Simulation summary

rock salt SrSe (+1% biaxial strain in the (001) plane) was studied in GW (G₀W₀@PBE), where its calculated minimum direct energy gap equals 4.139 eV. When unstrained SrSe (Fm-3m) is measured, the smallest direct gap is 4.47 eV (single crystal, optical spectra).
Within MS2, LaNaS₂ (No. 166) (at 4.5 GPa) is found to have a calculated minimum direct energy gap of 3.028 eV.
Within DFT-PBEsol, CrLa₂O₆ (No. 121) (-1.5% biaxial strain in the (001) plane) is found to have a calculated minimum direct energy gap of 2.484 eV. In the lab, unstrained CrLa2O6 (C2/c) shows a band gap of 2.39 eV (powder, diffuse reflectance absorption edge).
Within DFT (LDA), ordered GaTe₀.₅Se₀.₅ (No. 160) (-3.6% biaxial strain in the (0001) plane) is found to have a calculated minimum direct energy gap of 0.900 eV. As measured, GaTe0.5Se0.5 (alloy, monoclinic, C2/m) has a band gap of 1.8 eV (nanostructure, photoluminescence).
Within HSE06@PBE, ordered In₀.₅Ga₀.₅AlO₃ (No. 146) (+1.6% biaxial strain in the (0001) plane) is found to have a calculated minimum direct energy gap of 4.298 eV.
Within vdW-DF-C09, MgCd2ZnTe4 (Cm) is found to have a calculated minimum direct energy gap of 1.146 eV.
Within HSE06@PBE, S (No. 148) is found to have a calculated minimum direct energy gap of 3.033 eV.
KI (Fm-3m) was studied in GW (G₀W₀@PBE), where its calculated minimum direct energy gap equals 6.277 eV. Measurements on KI (Fm-3m) find a band gap of 6.2 eV (B1 (NaCl-type)).